DFT results

With GGA-PBE, we obtain for NaBaTiBiO6 (F-43m) a volume of 13.7 Å³ per atom.

Calculations on alpha-Ti (P63/mmc) (+1% uniaxial strain along [1-100]) with GGA-PBE yield a volume of 17.4 Å³ per atom. Experiment gives unstrained Ti (P63/mmc) a volume of 17.66 Å³/atom (diffraction).

With GGA-PBEsol, we obtain for ordered Sn$_{0.2}$Si$_{0.8}$C (P3m1) ((0001)-plane biaxial strain: -1.2%) a volume of 11.3 Å³ per atom.

With GGA-PBEsol, we obtain for Bi$_{2}$ScFeO$_{6}$ (R3) ((11$\bar{2}$0)-plane biaxial strain: +3%) a volume of 13.4 Å³ per atom.

Calculations on ordered Ge$_{0.25}$Si$_{0.75}$ (P3m1) ((10$\bar{1}$0)-plane biaxial strain: +1%) with Tersoff (force field) yield a volume of 20.9 Å³ per atom.

With GGA-PBEsol, we obtain for B20 CoSi ((111)-plane biaxial strain: +2.4%) a volume of 10.9 Å³ per atom.

With r²SCAN, we obtain for ordered Ge$_{0.5}$Si$_{2.5}$N$_{4}$ (Pm) ((001)-plane biaxial strain: +2%) a volume of 11.0 Å³ per atom.

With GGA-PBEsol, we obtain for HfWZr$_{2}$Si$_{4}$ (Pm) a volume of 16.2 Å³ per atom.

With LDA, we obtain for GeSiO4 (I-4) (+2.25% biaxial strain in the (001) plane) a volume of 15.3 Å³ per atom.

Calculations on La3YV4O16 (C222) with PBE+U yield a volume of 15.1 Å³ per atom.

With MACE-MPA-0 (machine-learned potential), we obtain for NdAu2Sn2 (I4/mmm) a volume of 24.7 Å³ per atom.

Calculations on Pu2C3-type La$_{2}$C$_{3}$ (uniaxial strain ε = -1% along [111]) with GGA-PBE (remark: doubtful: the cells may differ in a second way, such as a distortion that only some of them made, so their differences needn't come from the stated change) yield a volume of 17.2 Å³ per atom. Experiment gives unstrained La2C3 (I-43d) a volume of 17.14 Å³/atom (diffraction).

Calculations on CaNbO$_{2}$S (P4/mmm) with LAK yield a volume of 16.6 Å³ per atom.

Calculations on MoNI (P$\bar{6}$m2) (under 1.5 GPa) with rev-vdW-DF2 yield a volume of 16.1 Å³ per atom.

Calculations on chalcopyrite CdGeP$_{2}$ (I$\bar{4}$2d) with MACE-MPA-0 (machine-learned potential) yield a volume of 23.2 Å³ per atom. When it is measured, the volume is 22.15 Å³/atom (diffraction).

With GGA-PBE, we obtain for Sb2TiAlO6 (I4/m) (at a pressure of 12 GPa) a volume of 10.9 Å³ per atom.

Calculations on ordered Ge$_{0.25}$Si$_{0.75}$O$_{2}$ (C2/m) ((100)-plane biaxial strain: +1.5%) with PET-MAD-S 1.6 (machine-learned potential) yield a volume of 8.3 Å³ per atom.

With GGA-PBEsol, we obtain for TiHfSi (P6$_{3}$/mmc) ((0001)-plane biaxial strain: +2.4%) a volume of 16.8 Å³ per atom.

Calculations on wurtzite SnC (P63mc) with r²SCAN yield a volume of 16.1 Å³ per atom.

With PET-OMat-S (machine-learned potential), we obtain for TiNbCrN$_{3}$ (Imm2) a volume of 9.9 Å³ per atom.

Calculations on ordered AgIn$_{0.5}$Ga$_{0.5}$S$_{2}$ (Ama2) with PW91 yield a volume of 24.3 Å³ per atom.

With PET-OMAD-S (machine-learned potential), we obtain for ordered Sn$_{0.5}$Ge$_{0.5}$Se (P4/mmm) a volume of 23.9 Å³ per atom.

Calculations on MgSiSb$_{2}$ (I$\bar{4}$2d) with GGA-PBEsol yield a volume of 30.0 Å³ per atom.

With GGA-PBE, we obtain for WTaIrPt (Pmm2) (under 8 GPa) a volume of 15.4 Å³ per atom.